Computed values

| Formula | Symmetry | Functional | Remark | Formation energy [eV per atom] | experiment |
|---|---|---|---|---|---|
| hexagonal CsRbMn2Br6 | P-6m2, #187 | DFT (PBEsol) | not the ground state | -1.3 | - |
| hexagonal Pd6AlSn2 | P-62m, #189 | DFT (PBEsol) | - | -0.6 | - |
| monoclinic MgNi6In5 | C2/m, #12 | DFT (PBEsol) | - | -0.2 | - |
| tetragonal CsCl2 | I4/mmm, #139 | r2SCAN+SOC | - | -1.6 | - |
| Ca2ZnN2 | I4/mmm | r2SCAN meta-GGA | - | -0.9 | formation enthalpy -378.9 kJ/mol (powder, high-temperature oxide melt drop solution calorimetry) |
| orthorhombic LaLuRh5B4 | Fmm2, #42 | r2SCAN meta-GGA | - | -0.7 | - |
| Cd2Hg8Se3S5Te2 | C2 | DFT-LDA | doubtful: it includes the strain energy of another functional's geometry | -0.3 | - |
| monoclinic BiSbGe2O7 | C2, #5 | SevenNet-l3i5 (machine-learned potential) | - | -1.5 | - |
| orthorhombic In2PAs | Pmn21, #31 | r2SCAN meta-GGA | - | -0.4 | - |
| Cu2Hg4Al2TeSe7 | Pm | DFT (PBEsol) | - | -0.4 | - |
| Ru5Ni3 | P3m1 | r2SCAN meta-GGA | - | 0.1 | - |
| Pd4Cu3In2 | C2/m | optB88-vdW | doubtful: it includes the strain energy of another functional's geometry | -0.3 | - |